Simulation summary

tetragonal YScSb2 in P4/mmm by DFT (PBE) → V/N 27.7 Å3/atom
2H-SiC, (0001) biaxial strain, ε = +1.6% by GFN1-xTB (tight binding) → V/N 11.6 Å3/atom [experiment: unstrained SiC (P63mc): volume 10.34 Å³/atom (diffraction)]
TiNb2C3 in P-3m1 by DFT (PBEsol) → V/N 10.7 Å3/atom
rock-salt PbSe in Fm-3m, +4.5% uniaxial strain along [001], other dimensions held by DFT (PBEsol) (remark: doubtful: the gap is so narrow that the bands may be inverted) → conduction-band effective mass 0.11 m_e [experiment: unstrained PbSe (Fm-3m): electron mass 0.07 m_e (300 K)]